Simulation summary

Ca2VO3 (Immm) by DFT-PBEsol => mean atomic volume 11.9 Å³ per atom
hcp Ta by DFT (r2SCAN) => mean atomic volume 18.5 Å³ per atom [experiment: Ta (P-421m): volume = 18.44 Å³/atom (295 K, diffraction)]